- (11-20) Co3Al4 surface (R3m), film thickness 5.4 Å: HSE (remark: doubtful: it includes the strain energy of another functional's geometry) surface energy γ 1.4 J m-2
- (11-20) AuAgCuIn surface (P3m1), film thickness 4.5 Å: SOGGA vacuum work function 4.6 eV
- Mg14NiSn (Amm2), neutral magnesium vacancy (V_{Mg}) (site 4 of 7), 32-site supercell: SCAN+rVV10 average DOS within approximately ±0.4 eV of the Fermi level 0.384 states/eV per atom
- ZrCu4Zn (F-43m), neutral zinc vacancy (V_{Zn}), 24-atom supercell, referenced to the pure elements: MACE-MPA-0 (machine-learned potential) defect formation enthalpy ΔHf 1.8 eV
- WIr8 (I4/mmm): GGA-PBEsol lowest zone-centre optic mode frequency (negative when imaginary) 110.1 cm-1
- GeS (P63mc), sheet, 2 layers: rVV10 (remark: doubtful) CBM depth below vacuum 5.2 eV; vs expt.: GeS (Pnma): electron affinity 4.11 eV (photoemission ionisation energy minus band gap)
- Sn2Ge11Si3 (Pm), neutral germanium vacancy (V_{Ge}) (site 2 of 11), 32-atom supercell, referenced to the pure elements: r²SCAN (remark: doubtful: a label or description may not fit the structure that was computed) defect formation enthalpy ΔHf 1.9 eV
- (110) Zr5Fe4Rh surface (P4/mmm), film thickness 6.7 Å: r²SCAN average DOS within approximately ±0.2 eV of the Fermi level 0.975 states/eV per atom, DOS spin polarization near EF -41.25 %, maximum local spin moment 2.612 μB
- (100) TlSe-type thallium monosulfide surface, film thickness 7.7 Å: r2SCAN+rVV10 CBM depth below vacuum 4.4 eV
- LaIrSn3 (I4mm), (100) surface, 9.5 Å film: r²SCAN vacuum work function 4.1 eV
- BaPd3Ge (Imma), neutral Pd vacancy (site 2 of 2), 30-atom cell: GGA-PBEsol average DOS within approximately ±0.4 eV of the Fermi level 0.419 states/eV per atom
- YNiO3 (yttrium nickelate) (R-3c): r²SCAN average DOS within approximately ±0.4 eV of the Fermi level 0.114 states/eV per atom, DOS spin polarization near EF 95.39 %, maximum local spin moment 0.963 μB; vs expt.: YNiO3 (monoclinic distorted perovskite, insulating state, P21/c): ordered moment 1.4 μB (powder, for Ni)
- TiMnFe4 (F-43m), niobium-on-titanium substitution (Nb_{Ti}), on 1 of 4 sublattice sites: r²SCAN (remark: doubtful) lattice constant a 6.780 Å, avg. dopant–NN distance (16 neighbors) 2.849 Å, change in average atomic volume 0.769 %
- Sn2Ge6Se3STe4 (Pm): GGA-PBEsol heat of formation -0.2 eV per atom
- (110) NbPt4Pd2 surface (C2/m), film thickness 10.7 Å: HSE12 average DOS within approximately ±0.2 eV of the Fermi level 0.361 states/eV per atom
- BaSrPt8B2 (P6/mmm), neutral interstitial barium (Ba_{i}), 36-atom supercell, referenced to the pure elements: AM05 (remark: doubtful: it includes the strain energy of another functional's geometry) defect formation enthalpy ΔHf 3.3 eV
- Zn2SnGeP4 (I-4): HSE V/N 21 Å³ per atom
- Sc6P2As3Sb (C2/m): r²SCAN lattice constant a 16.91 Å, length of lattice vector b 3.874 Å, cell length c 7.797 Å, mass per unit volume 4.526 g/cm3, mean nearest-neighbour distance 2.679 Å, conventional-cell β 103.0 degrees
- Mo2Ru3Ni (P-6m2): GGA-PBEsol V/N 14 Å³ per atom
- As3PTe6 (Cm): PBEsol+D3(BJ) (remark: doubtful: it includes the strain energy of another functional's geometry) enthalpy of mixing ΔH_mix from the R-3m end members As2Te3 and P2Te3 14.39 meV/atom
- SrMgAl4 (P6/mmm), (10-10) surface, 16.1 Å film: GGA-PBEsol vacuum work function 4.1 eV
- (0001) Sc3Zr surface (P6_3/mmc), film thickness 5.1 Å: GGA-PBEsol surface energy γ 1.3 J m-2
- ZrTiN2 (I41/amd), (001) surface, 4.4 Å film: r²SCAN mean nearest-neighbour distance 2.103 Å, extent of the slab's atomic coordinates along the surface normal 2.243 Å, minimum atomic pair distance r_min 2.052 Å
- SrCl4 (P-1), (100) surface, 15.3 Å film: r²SCAN CBM depth below vacuum 4.8 eV